Al3PAs2 in P63mc, point defect Ge_{As} (site 1 of 2), 1 in 16 by r2SCAN+D3(BJ)-ATM => substitution energy 2.11 eV
Mn2GeO4, (010) film, about 14 Å thick by r²SCAN (remark: not the ground state) => magnetic moment 1.43 μB/atom
MgCdSeTe(11-20) surface in R3m, 11.0 Å film by r²SCAN => theoretical band gap 2.21 eV
ZrTa2NbN4(11-20) surface in P-6m2, 6.0 Å film by HISS (remark: doubtful: it includes the strain energy of another functional's geometry) => surface energy 2.75 J/m2
LaCoBC in Cc by r²SCAN (remark: doubtful: the average over energy may be far from the value at the Fermi level itself, and can even change the other way) => density of states within about 0.4 eV of the Fermi level 0.587 states/eV per atom
Ca2SnSiO6 in C2/m by GGA-PBEsol => transverse speed of sound in a polycrystal 4.369 km/s, elastic Debye temperature 655.5 K
FeCu2Al4(101) surface in I4/mmm, 11.5 Å film by r²SCAN => mean distance to the nearest neighbour 2.428 Å, distance between the film's outermost nuclei 10.38 Å, shortest distance between two atoms 2.398 Å
Y3CoTe in P21/m by vdW-DF2 => theoretical band gap 0.00 eV
HgTlCl(100) surface in P4/nmm, 10.9 Å film by HSE => theoretical smallest direct gap 2.138 eV
Ti4GaSiC2 in P-6m2, point defect Cd_{Ga}, 1 in 4 by WC => density of states within about 0.4 eV of the Fermi level 0.406 states/eV per atom
MnFeCo2Ni4 in C2/m, point defect Re_{Mn}, 1 in 4 by GGA-PBEsol => lattice constant a 8.552 Å, lattice constant b 4.952 Å, lattice constant c 4.968 Å, mean distance from the doped site to its 12 nearest neighbours 2.476 Å, change in volume per atom 0.804 %
Ni2GaS3(010) surface in Cc, 10.8 Å film by r²SCAN => mean distance to the nearest neighbour 2.200 Å, distance between the film's outermost nuclei 9.439 Å, shortest distance between two atoms 2.144 Å
ZnO in P3m1, point defect Al_{Zn} (site 6 of 6), 1 in 18 by GGA-PBEsol => substitution energy -2.83 eV
CrPd4(110) surface in I4/m, 8.6 Å film by HISS (remark: not the ground state) => density of states within about 0.2 eV of the Fermi level 0.382 states/eV per atom, spin polarisation near the Fermi level 40.46 %, largest spin moment on one atom 3.652 μB
Co3Pt4Ni in I4/mmm, (100) surface, 9.4 Å film by HSE => theoretical band gap 0.00 eV
Sc2InAl5N8 in Pm, neutral point defect V_{N} (site 5 of 8), 32-atom cell by HSE => theoretical widest gap near the Fermi level 2.477 eV, theoretical gap between filled and empty levels 0.000 eV
Zr3C2(11-20) surface in R-3m, 5.0 Å film by LDA => work function 2.96 eV
Ca2WO5 in C2, (001) surface, 10.7 Å film by BEEF-vdW (remark: doubtful: it includes the strain energy of another functional's geometry) => surface energy 0.68 J/m2
HfSeTe in P3m1, Bi substituting for Se (site 1 of 4), 1 in 16 by PET-OMAD-S (machine-learned potential) (remark: doubtful: it includes the strain energy of another functional's geometry) => substitution energy 2.61 eV
CaNi4Ga6 in P-6m2 by HSE => theoretical band gap 0.00 eV
In2Ga2N3As(010) surface in Cm, 5.1 Å film by PET-OMat-S (machine-learned potential) => surface energy 0.70 J/m2
Sr4Te3 in R-3m, neutral point defect V_{Te} (site 2 of 2), 28-atom cell, Sr-rich by HSE (remark: doubtful: it includes the strain energy of another functional's geometry) => formation energy 0.52 eV
ErPt in Pnma by GGA-PBEsol => density of states within about 0.2 eV of the Fermi level 3.573 states/eV per atom, spin polarisation near the Fermi level -88.31 %, largest spin moment on one atom 2.592 μB [experimental value: ordered moment 8.1 μB (polycrystal, for Er, 4.2 K, neutron diffraction)]
TiWCo4 in P-6m2, substitutional vanadium on the titanium site, 1 in 6 by r²SCAN => density of states within about 0.4 eV of the Fermi level 1.110 states/eV per atom, spin polarisation near the Fermi level -28.21 %, net spin moment of the cell 42.04 μB, largest spin moment on one atom 1.774 μB
Mg2Zr5ScRu4 in I4/mmm by r²SCAN => formation energy -0.45 eV/atom
CsAgPbF6 in P312, point defect Ga_{Pb}, 25% Ga by r2SCAN+rVV10 => theoretical widest gap near the Fermi level 2.531 eV, theoretical gap between filled and empty levels 0.000 eV
Cs3KNa4Se2Te2 in I4mm by PET-OMat-S (machine-learned potential) => volume 37.0 Å³/atom
Mn4Co3Ni in Fmm2 by MEAM (force field) => shear modulus (Hill average) 56.75 GPa, Young's modulus (Hill average) 153.2 GPa, highest zone-centre vibration of the computed cell 259.3 cm⁻¹, energy of mixing from MnCo and MnNi in the Pmma structure 0.742 meV/atom, Poisson's ratio (Hill average) 0.349, longitudinal speed of sound in a polycrystal 5.465 km/s
Ta2Pd9Au in P4/mmm, neutral point defect Pd_{Ta}, 24-atom cell, from the pure elements by PET-MAD-S 1.6 (machine-learned potential) => formation energy 1.27 eV
Hf6Sn2Ge, (10-10) film, about 13 Å thick (on the ordered crystal's own axes), with In for the outermost Sn by GGA-PBEsol => mean distance to the nearest neighbour 2.795 Å, height between the outermost atoms 11.32 Å, distance from a replaced site to the nearest atom of the rest of the film 2.941 Å
As2Se3 in P-3m1 by r2SCAN+D3(BJ) => volume 23.2 Å³/atom [experimental value: As2Se3 (P21/c): volume 25.62 Å³/atom (diffraction)]
Co5Pt3Pd2 in P4/mmm, point defect Au_{Co} (next to 4 Co, 4 Pd and 4 Pt), 20% Au by HSEsol => density of states within about 0.4 eV of the Fermi level 0.394 states/eV per atom, spin polarisation near the Fermi level -43.06 %, net spin moment of the cell 10.38 μB, largest spin moment on one atom 2.442 μB